Calculated properties

When HfSiC₂ [P6₃mc, No. 186] is calculated with PET-OMat-S+D3(BJ) (machine-learned potential), the volume is 13.1 A^3/atom.
We ran vdW-DF-cx on the (110) surface of BPC2 [P2221] (11.4 Å film) and found that its E_vac − E_CBM is 4.70 eV.
When the (112̄0) surface of ZnSiN₂ [R3̄m, No. 166] (5.6 Å film) is calculated with PBEsol, the E_vac − E_CBM is 4.25 eV.
When MnP-type PdSi is calculated with PBEsol, the cell length a is 5.544 Å, the b-axis lattice constant is 3.451 Å, the cell parameter along the c axis is 6.076 Å, the density is 7.686 g/cc, the avg. NN distance r_NN is 2.429 Å and the smallest interatomic separation is 2.429 Å. When it is measured, a = 5.617, b = 3.391, c = 6.153 Å (diffraction, on the paper's own axes) and the density is 7.62 g/cm³ (MnP type, X-ray density).
When neutral Al on the Ni site in TiNiAl₄ [Amm2, No. 38] (36-atom cell, from the pure elements) is calculated with PBEsol, the formation energy is 0.79 eV.
We ran LDA on the (100) surface of MnPBr [Pca2₁, No. 29] (5.8 Å film) (remark: not the ground state) and found that its electron work function is 5.19 eV.
When CuScSe₂ [I4̄2d, No. 122] is calculated with r2SCAN, the cell length a is 5.731 Å and the cell parameter along the c axis is 11.82 Å.
We ran SevenNet-l3i5 (machine-learned potential) on a Cl dopant on an O site in cubic SrTiO₃ (1 in 24) and found that its substitutional energy is 3.56 eV.
When the (010) surface of K₂PdO₂ [Immm, No. 71] (5.3 Å film) is calculated with r2SCAN (remark: doubtful: it includes the strain energy of another functional's geometry), the surface energy σ is 0.57 J m⁻².
We ran PBE on Mo2AsP [Pmn21] and found that its formation energy is -0.41 eV per atom.
We ran PBE on Li₂TaNbO₆ [R3̄, No. 148] (remark: doubtful: the cell's symmetry or starting geometry may have kept it from a lower structure) and found that its avg. NN distance r_NN is 1.998 Å and its smallest interatomic separation is 1.995 Å.
We ran LDA on ScSbSe₂Te [R3m, No. 160] and found that its elastic constant C13 is 24.32 GPa, its elastic constant C33 is 63.63 GPa, its elastic constant C44 is 28.76 GPa and its ν (Hill average) is 0.238.
When the (112̄0) surface of InGaS₃ [R3c, No. 161] (12.7 Å film) is calculated with PBE, the calculated bandgap is 1.47 eV. In the lab, bulk InGaS3 (P61) shows a band gap of 2.73 eV (imaging spectroscopic ellipsometry).
When the (112̄0) surface of alpha-GeTe [R3m, No. 160] (16.6 Å film) is calculated with HSEsol, the E_vac − E_CBM is 4.03 eV. In experiments on GeTe (R3m), the electron affinity is 4.2 eV (2e+20 carriers per cm³, from Al-Al2O3-GeTe junction, tunnelling).
When the (100) surface of KCdSb [P4/nmm, No. 129] (9.6 Å film) is calculated with r2SCAN, the surface energy σ is 0.36 J m⁻².
When neutral Al on the Ga site in GaAlNAs [R3m, No. 160] (28-atom cell) is calculated with PBE, the mean outward NN displacement Δr around the defect is -0.030 Å and the maximum displacement of a host atom from its unrelaxed position is 0.045 Å.
We ran SCAN on a neutral Li interstitial in GeSi5N8 [I-4] (28-atom cell, from the pure elements) (remark: doubtful: it includes the strain energy of another functional's geometry) and found that its formation energy is 3.92 eV.
When Ca₂SeO [P4/mmm, No. 123] is calculated with SCAN (remark: doubtful: the cell and its end members may not have kept one structure), the energy of mixing ΔE_mix (reference states: CaSe and CaO, both in space group Fm3̄m) is 442.4 meV/atom.
We ran rVV10 on neutral interstitial H in CdI2-type FeI₂ (27-atom cell) and found that its DOS near E_F (about ±0.4 eV) is 0.896 states/eV per atom, its electron spin polarization in an energy window around E_F is -82.66 %, its total spin moment per cell is 35 μB and its maximum local spin moment is 3.396 μB.
We ran SevenNet-0 (machine-learned potential) on orthorhombic perovskite MgGeO₃ and found that its formation energy is -2.07 eV per atom. Experiment gives MgGeO3 (phase not stated) a formation enthalpy of -1208.3 kJ/mol (298 K).
We ran r2SCAN on the (010) surface of Zr₂Ti₂VN₅ [Imm2, No. 44] (4.4 Å film) (remark: doubtful: it includes the strain energy of another functional's geometry) and found that its surface energy σ is 1.40 J m⁻².
When the (010) surface of TaNb₂CN₂ [Immm, No. 71] (8.8 Å film) is calculated with vdW-DF-cx, the electron work function is 3.50 eV.
When SnBiSbTe₄ [R3m, No. 160] is calculated with LDA (remark: without LO-TO splitting), the highest phonon wavenumber at q = 0 (without LO–TO splitting) is 160 1/cm.
When InGaP₂ [P3m1, No. 156] is calculated with MACE-MPA-0+D3(BJ) (machine-learned potential), the volume is 23.1 A^3/atom.
We ran PBE on a Si dopant on an Al site in AlPO₄ [I4̄, No. 82] (1 in 5) (remark: doubtful: it includes the strain energy of another functional's geometry) and found that its substitutional energy is 4.73 eV.
When a 2D sheet of ZrSnS₄ [C2/m, No. 12] (1 layer) is calculated with PBE+D3(BJ), the avg. NN distance r_NN is 2.558 Å, the z_max − z_min of the atomic positions is 2.951 Å, the cell length a is 3.641 Å and the b-axis lattice constant is 6.387 Å.
We ran rev-vdW-DF2 on HfMoSe₃Te [P3m1, No. 156] and found that its cell length a is 3.480 Å and its cell parameter along the c axis is 13.43 Å.
We ran PBE on Hf4ZnSi [I422] and found that its cell length a is 6.628 Å, its cell parameter along the c axis is 5.262 Å, its density is 11.60 g/cc, its avg. NN distance r_NN is 2.764 Å and its smallest interatomic separation is 2.631 Å.
When HfTaC₂ [P4/mmm, No. 123] is calculated with PET-OMat-S (machine-learned potential), the K_0 is 271 GPa.
We ran PBEsol on the (10-10) surface of CsC8 [P6/mmm] (8.6 Å film) and found that its avg. NN distance r_NN is 1.612 Å, its film thickness (nucleus to nucleus) is 9.156 Å and its smallest interatomic separation is 1.424 Å.
When neutral Mg on the Zn site (site 1 of 6) in MgZn₃O₄ [P3m1, No. 156] (48-atom cell) is calculated with r2SCAN, the mean outward NN displacement Δr around the defect is -0.015 Å and the maximum displacement of a host atom from its unrelaxed position is 0.019 Å.
When the (112̄0) surface of hcp Re (8.3 Å film) is calculated with PBEsol (remark: doubtful: it includes the strain energy of another functional's geometry), the surface energy σ is 3.81 J m⁻².